DFT results

compound, space group, theory, result, measured
triclinic LiMnBr4, P-1, DFT-HSE06, theoretical least direct gap 1.63 eV, -
triclinic AgCu5Cl12, P-1, DFT-HSE06, theoretical least direct gap 1.77 eV, -
triclinic CrTi3Sb2(PO4)6, P1, DFT-HSE06, theoretical least direct gap 1.28 eV; theoretical band gap with spin-orbit coupling 1.22 eV, -
C3H8CuN2O4, P21/c, DFT-HSE06, theoretical least direct gap 4.05 eV, -
C28H40N2, P-1, DFT-HSE06, theoretical least direct gap 3.48 eV; theoretical band gap with spin-orbit coupling 3.48 eV, -
orthorhombic Au(AsF6)F, Imma, DFT-HSE06, theoretical least direct gap 2.73 eV; theoretical band gap with spin-orbit coupling 2.38 eV, -
orthorhombic Na4BaBr6, Cmcm, DFT-HSE06, theoretical least direct gap 5.51 eV; theoretical band gap with spin-orbit coupling 5.30 eV; theoretical least direct gap with spin-orbit coupling 5.34 eV, -
monoclinic Sr3(BO3)2, C2/m, DFT-HSE06, theoretical least direct gap 5.14 eV; theoretical band gap with spin-orbit coupling 5.14 eV, -
monoclinic In(NO3)3, Cc, DFT-HSE06, theoretical least direct gap 5.30 eV; theoretical band gap with spin-orbit coupling 5.30 eV, -
C2H7O2N3, P-1, DFT-HSE06, theoretical least direct gap 5.09 eV; theoretical band gap with spin-orbit coupling 5.04 eV, -
orthorhombic OsNF3, Cmcm, DFT-HSE06, theoretical least direct gap 1.10 eV, -
orthorhombic Ag2Ni3(HPO4)(PO4)2, Ima2, r2SCAN+U, theoretical least direct gap 2.39 eV, -
orthorhombic Ba2MnTe3, Cmcm, DFT-HSE06, theoretical least direct gap 2.21 eV; theoretical band gap with spin-orbit coupling 1.92 eV, -
PdAsO4, C2/c, DFT-HSE06, theoretical least direct gap 1.63 eV, -
triclinic ScTi3S6, P-1, DFT-HSE06, theoretical least direct gap 1.15 eV, -
trigonal Cr3SCl7, P3m1, DFT-HSE06, theoretical least direct gap 3.33 eV, -
orthorhombic Ag2WO4, Pnnm, DFT-HSE06, theoretical least direct gap 2.92 eV; theoretical band gap with spin-orbit coupling 2.85 eV; theoretical least direct gap with spin-orbit coupling 2.86 eV, "Ag2WO4 (Fd-3m): band gap = 3.21 eV (powder, diffuse reflectance); Ag2WO4 (β): optical gap = 2.93 eV (powder, UV-vis diffuse reflectance)"
rhombohedral CaMn3Cl8, R-3m, DFT-HSE06, theoretical least direct gap 4.92 eV, -
hexagonal Na3Sr3AlAs4, P6_3mc, DFT-HSE06, theoretical least direct gap 1.45 eV; theoretical band gap with spin-orbit coupling 1.42 eV, -
trigonal Rb3NaBe2F8, P-3m1, GW (G₀W₀@r2SCAN), theoretical least direct gap 11.92 eV; quasiparticle weight at valence top 0.82; quasiparticle weight at conduction bottom 0.91; theoretical band gap with spin-orbit coupling 11.83 eV; theoretical least direct gap with spin-orbit coupling 11.90 eV, -
monoclinic KHfSe2F, P2_1/m, DFT-HSE06, theoretical least direct gap 2.09 eV; theoretical band gap with spin-orbit coupling 2.01 eV; theoretical least direct gap with spin-orbit coupling 2.01 eV, -
triclinic C18H12N4O4, P-1, DFT-HSE06, theoretical least direct gap 4.07 eV; theoretical band gap with spin-orbit coupling 4.04 eV, -
monoclinic Rb2HgF5, C2/c, DFT-HSE06, theoretical least direct gap 1.51 eV; theoretical band gap with spin-orbit coupling 1.53 eV, -
RbAlBr6, P1, DFT-HSE06, theoretical least direct gap 3.35 eV; theoretical band gap with spin-orbit coupling 3.21 eV; theoretical least direct gap with spin-orbit coupling 3.31 eV, -